First-principles data

Ag1 F1 (P63/mmc); r²SCAN; lattice constant a: 3.155 angstrom; length of lattice vector c: 6.576 angstrom; density: 7.434 g/cm³; mean NN distance: 2.454 angstrom; minimum interatomic distance: 2.454 angstrom; vs experimental value: Ag1 F1 (Fm-3m): density = 7.076 g/cm³ (293 K)
Ba1 F4 Mg1 (Cmc21); r²SCAN; calculated largest spacing between adjacent energy levels near the Fermi level: 7.998 eV; calculated energy gap between occupied and unoccupied states: 7.998 eV; vs experimental value: optical gap = 9.5 eV (absorption onset from transmission and excitation spectra)
Ag2In, (001) film, about 12 Å thick ({0001} on the underlying hexagonal axes), with Au for the outermost In; GGA-PBEsol; mean NN distance: 2.873 angstrom; thickness d from the bottommost to the topmost atom: 9.539 angstrom; minimum distance d_min from a substitution site to any atom in the rest of the slab: 2.831 angstrom
Th2S3-type Ti2O3, substitutional hafnium on the titanium site (site 2 of 2), 1 in 16; optB88-vdW (remark: doubtful: it includes the strain energy of another functional's geometry); substitutional energy: -0.3 eV
Se4 Sn1 Zr1, 2D sheet; LDA (remark: doubtful); work function: 6.1 eV
Zn2SiO4-V, substitutional gallium on the silicon site, 1 in 4; GGA-PBEsol; substitutional energy: 4.1 eV
In1 P1(100) slab (P42/mnm), 14.3 Å film; HSE; mean NN distance: 2.515 angstrom; extent of the slab's atomic coordinates along the surface normal: 12.19 angstrom; minimum interatomic distance: 2.457 angstrom
Ca1 Ga2 Mg5 (Immm); GGA-PBEsol; average DOS within approximately ±0.4 eV of the Fermi level: 0.387 states/eV per atom
CaRuNiSi2 (I-4m2), Na substituting for Ca, 1 in 5; PET-MAD-S 1.6 (machine-learned potential); substitutional energy: 1.5 eV
Ir1 Ni2 Sc4 (R-3m); PBEsol+DMFT; long-time d-shell moment in the paramagnet (maximum over sites): 0.030 μB; highest instantaneous on-site magnetic moment of the d electrons: 1.016 μB
Sc3 Te8 Y1 (C2); optPBE-vdW (remark: doubtful: it includes the strain energy of another functional's geometry); formation energy from the elements: -1.0 eV atom⁻¹
La1 Mg1 N1 O1 (Pmc21); HSE12s; calculated largest spacing between adjacent energy levels near the Fermi level: 2.123 eV; calculated energy gap between occupied and unoccupied states: 2.123 eV
Ag1 Au5 Pd6 (P2/m); PET-MAD-S 1.6 (machine-learned potential); lowest zone-centre optic mode frequency (negative when imaginary): 60.91 cm-1
ordered Hf1.5Zr0.5Rh (P4/mmm); HSE (remark: doubtful: it includes the strain energy of another functional's geometry); formation energy from the elements: -0.7 eV atom⁻¹
Li3 O4 Sb1 (P2/c); GGA-PBEsol (remark: doubtful); hole eff. mass (directional harmonic avg.): 1.785 m_e
Ba3SrNb2O9 (P-3m1), H substituting for O (6-fold site), 1 in 18; optB88-vdW (remark: doubtful); cell spin magnetic moment: 0.498 μB; maximum local spin moment: 0.152 μB
Au2 Cu3(110) slab (I4/mmm), 8.6 Å film; AM05; average DOS within approximately ±0.2 eV of the Fermi level: 0.303 states/eV per atom
Ti2VGe6 (C222), (001) surface, 20.0 Å film; PET-OMat-S (machine-learned potential); E_surf: 1.2 J m-2
Au5 Pt1 Zn2 (R-3m), far pair; HSEsol; average DOS within approximately ±0.4 eV of the Fermi level: 0.288 states/eV per atom
Ba1 F6 Pb1 (R-3); PET-MAD-S 1.6 (machine-learned potential); volume per atom: 15 A^3/atom; vs experimental value: Ba1 F6 Pb1 (R-3m): volume = 15.08 Å³/atom (diffraction)
ordered TaGaOBr0.5Cl3.5 (P1); r²SCAN+rVV10; hole eff. mass (directional harmonic avg.): 0.780 m_e
Ga1 H1 Si1 Sr1 (P3m1), substitutional germanium on the gallium site, 1 in 9; r²SCAN; lattice constant a: 4.173 angstrom; length of lattice vector c: 4.969 angstrom; relative change in mean atomic volume: -0.051 %
ordered BaMgSi0.75Ge0.25 (Pm); MACE-MPA-0 (machine-learned potential); shear sound speed (polycrystalline): 2.144 km/s; θD^el: 233.5 K
Gd1 K1 Na1 O5 Ta1(100) slab (P4/nmm), 11.3 Å film; HSE; magnetic moment: 0.8 μB/atom